DFT results

crystal  space group  case  method  remark  result  measured
Re2AlGaSi2  I-4m2  -  DFT-r2SCAN  doubtful  hole mass (harmonic mean over directions) 0.249 m_e  -
rhombohedral Bi2Te3  R-3m  +1.6% uniaxial strain along [0001]  DFT-r2SCAN  -  hole mass (harmonic mean over directions) 0.214 m_e  unstrained Bi2Te3 (R-3m): hole mass 0.21 m_e (300 K)
Al8PAs3Sb4  #5  uniaxially strained by +1.5% along [010], zero transverse strain  optB88-vdW  -  hole mass (harmonic mean over directions) 0.224 m_e  -
C16H12Te2  #4  -  rVV10  -  hole mass (harmonic mean over directions) 2.850 m_e  -
CsTaH6  R-3  -  DFT-PBEsol  -  hole mass (harmonic mean over directions) 1.244 m_e  -
C3H6N8  #2  (001)-plane biaxial strain: +1%  rVV10  doubtful  hole mass (harmonic mean over directions) 2.794 m_e  -
Ruddlesden–Popper Nb2SrLi2O7  #139  -  TASK  -  hole mass (harmonic mean over directions) 1.688 m_e  -
WTiCu6Se8  #216  -  DFT-PBEsol  -  hole mass (harmonic mean over directions) 0.679 m_e  -
gamma-Ni2SiO4  -  (001)-plane biaxial strain: +2%  DFT-PBEsol  -  hole mass (harmonic mean over directions) 1.441 m_e; largest spin moment on one atom 1.555 μB; energy relative to the unstrained cell 7.900 meV/atom; mean in-plane stress, positive in tension 6.916 GPa  unstrained Ni2SiO4 (Pnma): ordered moment 2.03 μB (for Ni, 2 K, neutron powder diffraction)
Au2PbSiSe4  #23  using the BaAu2SiSe4 cell parameters  MS0  -  hole mass (harmonic mean over directions) 0.714 m_e  -
LaInGeN2O2  P3m1  -  DFT-HSE06  doubtful  hole mass (harmonic mean over directions) 1.543 m_e  -
2H-NiBaO3  -  +2% biaxial (0001) strain at constant perpendicular cell length  DFT-PBEsol  doubtful  hole mass (harmonic mean over directions) 2.278 m_e  -
ordered In0.5Sc0.5N  #156  -  DFT-r2SCAN  -  hole mass (harmonic mean over directions) 0.977 m_e; energy relative to the P-3m1 order with 50% unlike pairs 13.55 meV/atom  -
α-Zn3P2  P42/nmc  +1.2% uniaxial strain along [001]  DFT-PBEsol  doubtful: the gap is so narrow that the bands may be inverted  hole mass (harmonic mean over directions) 0.202 m_e  -
Ga3SbSe2Te4  #6  -  rSCAN  -  hole mass (harmonic mean over directions) 0.375 m_e  -
ordered Al1.5Ga0.5Se3  #8  (001)-plane biaxial strain: +3%  GLLB-SC  -  hole mass (harmonic mean over directions) 0.631 m_e  -
orthorhombic BaSi2  Pnma  -0.75% biaxial strain in the (010) plane  DFT-PBEsol  -  hole mass (harmonic mean over directions) 0.448 m_e; energy relative to the unstrained cell 0.663 meV/atom; mean in-plane stress, positive in tension -0.503 GPa  -
Sr2ZnO3  P-3m1  -  DFT-PBEsol  doubtful  hole mass (harmonic mean over directions) 1.141 m_e  -
C4Cl3CoO4Sn  #146  -  rVV10  doubtful  hole mass (harmonic mean over directions) 7.387 m_e  -
CdNa4As2  #166  (0001)-plane biaxial strain: -1.2%  TASK  -  hole mass (harmonic mean over directions) 0.987 m_e  -
PbSe  #63  -  vdW-DF-C09  doubtful  hole mass (harmonic mean over directions) 0.166 m_e  PbSe (halite, Fm-3m): hole mass 0.34 m_e
BaAgSeF  P4/nmm  -  DFT (LDA)  -  hole mass (harmonic mean over directions) 0.540 m_e; shear modulus (Hill average) 30.73 GPa; Young's modulus (Hill average) 80.75 GPa; elastic constant C11 129.1 GPa; elastic constant C12 44.50 GPa  -
β-O  #166  (0001)-plane biaxial strain: -2%  r²SCAN+D3(BJ)  doubtful  hole mass (harmonic mean over directions) 4.449 m_e  -
Al7N2P2As3  #8  using the Ga7N2P2As3 cell parameters  r²SCAN+rVV10  -  hole mass (harmonic mean over directions) 0.425 m_e  -
SrCs2Te2  #72  -  DFT-PBEsol  -  hole mass (harmonic mean over directions) 0.944 m_e  -
TaCuF6  #12  -  r²SCAN+rVV10  doubtful  hole mass (harmonic mean over directions) 2.344 m_e  -
CsICl6  R-3  -  DFT-PBEsol  -  hole mass (harmonic mean over directions) 1.852 m_e; median energy of the optical transitions 4.524 eV  -
Pb6SnSTe6  R3m  -  DFT-r2SCAN  -  hole mass (harmonic mean over directions) 0.157 m_e  -
AuPF6  #216  -  DFT-PBEsol  doubtful  hole mass (harmonic mean over directions) 3.342 m_e  -
AuScSr2O6  #225  external pressure of 3 GPa  DFT-r2SCAN  doubtful  hole mass (harmonic mean over directions) 2.257 m_e  -
Li3NaK8As4  #44  using the K8NaLi3P4 cell parameters  DFT-r2SCAN  -  hole mass (harmonic mean over directions) 0.930 m_e  -
SnBaK2I6  #146  external pressure of 2 GPa  DFT-r2SCAN  doubtful  hole mass (harmonic mean over directions) 2.106 m_e  -